First-principles data

At the MACE-MPA-0+D3(BJ) (machine-learned potential) level, cubic BaH2 [#225] shows a relative total energy (P63/mmc phase taken as zero) of 40.93 meV atom⁻¹. At the DFT-PBEsol level, monoclinic Si7C6Ge [#8] (under 2 GPa) shows a near-Fermi-level density of states (DOS, window half-width ≈ 0.4 eV) of 0.161 states/eV per atom. According to RPBE, Zr2HfSiO8 [Cmm2] has a theoretical band-gap energy of 2.7 eV. At the rigid-ion Morse (force field) level, rhombohedral MgZnO2 [#166] (ε = +2% along [0001], all other strain components zero) shows an E_strained − E_unstrained of 3.760 meV atom⁻¹ and a uniaxial stress (+ tensile, − compressive) of 6.426 GPa. At the PBE+D3(BJ) level, trigonal Pt4SSe4Te3 [#156] (biaxial ε∥ = +1.5%, (0001) plane) (remark: doubtful: the average over energy may be far from the value at the Fermi level itself, and can even change the other way) shows a near-Fermi-level density of states (DOS, window half-width ≈ 0.4 eV) of 0.319 states/eV per atom. According to DFT-PBE, monoclinic ZrGeSiO6 [#3] (remark: doubtful) has a reciprocal of the direction-averaged inverse hole effective mass of 2.671 m0. According to DFT-PBE, tetragonal SrHfSb2S2 [#99] has a cell volume per atom of 25 Å3/atom. At the GFN1-xTB (tight binding) level, orthorhombic In2GaAlN4 [#42] shows a cell volume per atom of 15 Å3/atom. At the RPBE level, ZnSc2S4 thiospinel shows a theoretical minimum direct band gap of 0.603 eV. As measured, it has an optical gap of 2.1 eV (at 300 K, by optical measurement). At the PBE+D4 level, tetragonal CuSe3 [#123] (remark: without LO-TO splitting) shows a highest phonon wavenumber at q = 0 (without LO–TO splitting) of 299 1/cm. According to DFT-PBEsol, monoclinic Cd3ZnSe4 [#4] ([001] axis strained uniaxially by +1%) has an electron effective mass m* of 0.06 m0. According to DFT-PBE, tetragonal HgBa2Ca2Zn3O8 [#123] has a near-Fermi-level density of states (DOS, window half-width ≈ 0.4 eV) of 0.129 states/eV per atom. At the DFT-PBEsol level, hexagonal CdAl3 [#187] shows a modulus of rigidity (Hill average) of 24.22 GPa, an isotropic Young's modulus in the Voigt–Reuss–Hill (VRH) scheme of 65.62 GPa, a C11 of 105.8 GPa, a C12 of 60.44 GPa, a C13 of 59.94 GPa and a C33 of 103.6 GPa. According to GFN1-xTB (tight binding), 2H-GaAs (remark: without LO-TO splitting) has a highest phonon wavenumber at q = 0 (without LO–TO splitting) of 216 1/cm. In the lab, GaAs (P63mc) shows a highest zone-centre phonon of 267 cm⁻¹ (nanostructure, Raman scattering at room temperature). At the DFT-PBE level, rhombohedral B2NP [#160] (Pm chemical order, 50% hetero-pairs) shows a cell length a of 2.940 angstrom, a c-axis lattice parameter of 14.30 angstrom, a calculated density of 3.118 g cm⁻³ and a ⟨dNN⟩ of 1.694 angstrom. At the HSE06@PBE level, orthorhombic Ta2O5 [#65] (biaxial ε∥ = -1.6%, (001) plane) shows a theoretical minimum direct band gap of 4.544 eV. Experiment gives unstrained Ta2O5 (Amm2) a band gap of 4.0 eV (powder, diffuse reflectance). At the DFT-r2SCAN level, hexagonal WN2 [#187] ([1-100] axis strained uniaxially by +2%) (remark: without LO-TO splitting) shows a highest phonon wavenumber at q = 0 (without LO–TO splitting) of 1075 1/cm. According to DFT-PBE, tetragonal TaWRh6 [#123] (keeping the TaWCo6 lattice) has a near-Fermi-level density of states (DOS, window half-width ≈ 0.2 eV) of 0.420 states/eV per atom. At the DFT-r2SCAN level, trigonal InAlN2 [#156] shows a cell volume per atom of 13 Å3/atom. According to HSEsol, trigonal GaAlAs2 [#156] (P3m1 chemical order, 33% hetero-pairs) has a theoretical band-gap energy of 1.6 eV. According to MS2, rhombohedral Sb [R-3m] (at 6 GPa) (remark: doubtful) has a near-Fermi-level density of states (DOS, window half-width ≈ 0.2 eV) of 0.317 states/eV per atom. At the GFN1-xTB (tight binding) level, rhombohedral Al5P2As3 [#160] shows a bulk modulus B0 of 69 GPa. According to DFT-PBE, cubic Ni2Si [#225] has a cell volume per atom of 13 Å3/atom. As measured, Ni2Si (P63/mmc) has a volume of 10.51 Å³/atom (diffraction). According to SevenNet-l3i5 (machine-learned potential), tetragonal HfV3N4 [#123] has a cell volume per atom of 10 Å3/atom. At the DFT (LDA) level, orthorhombic CoAuAg2 [#25] (AFM stacking of FM (001) layers) (remark: doubtful: it includes the strain energy of another functional's geometry) shows an E − E(FM start) of 8.86 meV per Co atom. At the GFN1-xTB (tight binding) level, Ag3CuI4 [P-43m] (+0.8% biaxial strain in the (110) plane) shows a theoretical minimum direct band gap of 2.633 eV. At the HSE06@PBE level, zinc-blende AlP [#216] (biaxial ε∥ = -2%, (110) plane) shows a theoretical band-gap energy of 2.1 eV. Measurements on unstrained AlP (F-43m) find a band gap of 2.45 eV (300 K). According to DFT-PBE, trigonal InAlPSb [#156] (remark: without LO-TO splitting) has a highest phonon wavenumber at q = 0 (without LO–TO splitting) of 392 1/cm. According to HSE06+D3(BJ), chalcostibite-type CuSbSe2 (biaxial ε∥ = -1%, (010) plane) has a theoretical band-gap energy of 1.3 eV. In the lab, unstrained CuSbSe2 (Pnma) shows a band gap of 1.09 eV (approximate value). At the PET-MAD-S 1.6 (machine-learned potential) level, trigonal InGaAl2P4 [#156] shows a formation energy of -0.6 eV per atom. According to DFT-r2SCAN, orthorhombic AgGaSeS [#24] (biaxial ε∥ = -1%, (001) plane) has an electron effective mass m* of 0.14 m0. At the DFT-r2SCAN level, trigonal Hf2CN [#164] (remark: without LO-TO splitting) shows a highest phonon wavenumber at q = 0 (without LO–TO splitting) of 720 1/cm.